r2SCAN, at 300 K with vibrations gives C15 HoIr$_{2}$ a phonon-corrected volume V at room temperature from the r2SCAN meta-GGA of 17.75 Å³ per atom. Experimentally, it has a volume of 17.51 Å³/atom (diffraction).
r2SCAN, at 300 K with vibrations gives Zr$_{6}$Ta$_{2}$NbC$_{2}$N$_{7}$ in P6$_{3}$mc, No. 186 a phonon-corrected volume V at room temperature from the r2SCAN meta-GGA of 11.77 Å³ per atom.